Crystal & Symmetry & System & observed & Theory & Result \\
\hline
Zn2SiF8 & C2/m & (001) surface, 8.5 Å film & - & PBEsol & calculated lowest direct bandgap 4.788 eV \\
MoCoGa & F4̄3m & - & - & HSE06 & calculated lowest direct bandgap 0.319 eV; reciprocal of the direction-averaged inverse hole effective mass 0.083 m₀ \\
PdSnSe₄ & C2/m & atomically thin sheet, 1 layer thick & - & r2SCAN+D3(BJ) & calculated lowest direct bandgap 0.888 eV \\
Mo5S6Se4 & Cm & sheet, 1 layer & - & optB88-vdW & calculated lowest direct bandgap 1.591 eV \\
Ba₆PtAs₂ & C2/m & (010) slab, slab thickness = 4.6 Å & - & HSE06 & calculated lowest direct bandgap 0.253 eV \\
Pb₄O₂SBr₂ & C2/m & - & - & HSE12+SOC & calculated lowest direct bandgap 2.413 eV; reciprocal of the direction-averaged inverse hole effective mass 0.997 m₀ \\
GaB4As5 & Imm2 & (100) surface, 3.5 Å film & - & HISS & calculated lowest direct bandgap 2.515 eV \\
CdZn₃Se₂Te₂ & R3m & (112̄0) slab, slab thickness = 8.4 Å & - & r²SCAN & calculated lowest direct bandgap 2.071 eV \\
PtSSe & C2/m & atomically thin sheet, 1 layer thick & - & HSE12 & calculated lowest direct bandgap 2.591 eV \\
zirconium disulphide (ZrS₂) & - & thin (001)-oriented layer, thickness ~13 Å, O replacing the outermost S atoms & - & HSE06 & calculated lowest direct bandgap 1.335 eV \\
CdZnSe₂ & Pmn2₁ & (100) slab, slab thickness = 8.2 Å & bulk CdZnSe2 (alloy, F-43m): band gap 2.1 eV (experimental value quoted from Adachi's 2009 compilation) & HSE06 & calculated lowest direct bandgap 2.714 eV \\
KLuO₂ & R3̄m & (112̄0) slab, slab thickness = 10.1 Å & - & r2SCAN+D3(BJ)-ATM & calculated lowest direct bandgap 2.659 eV \\
CdSnS₂ & P6₃mc & (112̄0) slab, slab thickness = 6.0 Å & - & HISS & calculated lowest direct bandgap 2.731 eV \\
CdHg₂Se₂Te & Cmc2₁ & (110) slab, slab thickness = 6.6 Å & - & HSE06 & calculated lowest direct bandgap 1.988 eV \\
ZnGaSnSb₃ & Imm2 & (010) slab, slab thickness = 8.9 Å & - & HSE12+SOC & calculated lowest direct bandgap 0.619 eV \\
yttrium indate (YInO₃) & Pnma & - & - & vdW-DF-cx & calculated lowest direct bandgap 2.823 eV \\
BeHgS₂ & Pna2₁ & (100) slab, slab thickness = 12.8 Å & - & HSE12s & calculated lowest direct bandgap 2.785 eV \\
CsRbPtC₂ & P3m1 & (112̄0) slab, slab thickness = 11.0 Å & - & HSE12 & calculated lowest direct bandgap 1.960 eV \\
CdZn₄S₃Te₂ & Imm2 & (010) slab, slab thickness = 4.1 Å & - & r²SCAN & calculated lowest direct bandgap 1.825 eV \\
Ti2Pd2GaBi & I-42d & - & - & HSE03 & calculated lowest direct bandgap 0.562 eV \\
Pb₃CdS₄ & Imm2 & (100) slab, slab thickness = 4.1 Å & - & SG4 & calculated lowest direct bandgap 2.282 eV \\
Ga2STe2 & Imm2 & (100) surface, 12.3 Å film & - & HSEsol+SOC & calculated lowest direct bandgap 2.373 eV \\
CsCNSe & Pnma & (010) slab, slab thickness = 12.7 Å & - & HSE12 & calculated lowest direct bandgap 5.036 eV \\
SrPb₂O₂Cl₂ & C2/m & - & - & HSE06 & calculated lowest direct bandgap 3.487 eV \\
In₂Ga₄Te₅Se & Cm & atomically thin sheet, 1 layer thick & - & rVV10 & calculated lowest direct bandgap 1.262 eV \\
Cs2CeCl6 & P-3m1 & (0001) surface, 18.0 Å film & - & r²SCAN & calculated lowest direct bandgap 1.892 eV \\
Sn₂InSbSe₅ & Cmc2₁ & atomically thin sheet, 1 layer thick & - & HSE06 & calculated lowest direct bandgap 1.724 eV \\
Bi₅SbS₄Te₅ & Cm & atomically thin sheet, 2-layer slab & - & rVV10 & calculated lowest direct bandgap 0.702 eV \\
Mg₄ZnSe₅ & I4̄m2 & - & - & HSE06 & calculated lowest direct bandgap 3.273 eV \\
Pb₄CdS₅ & Immm & (100) slab, slab thickness = 8.2 Å & - & r²SCAN & calculated lowest direct bandgap 1.675 eV \\
LaH₂Cl & R3̄m & atomically thin sheet, 2-layer slab & - & HSE06+D3 & calculated lowest direct bandgap 3.543 eV \\
Cd5SSe3Te & R3m & (11-20) surface, 6.5 Å film & - & HSE06 & calculated lowest direct bandgap 2.301 eV \\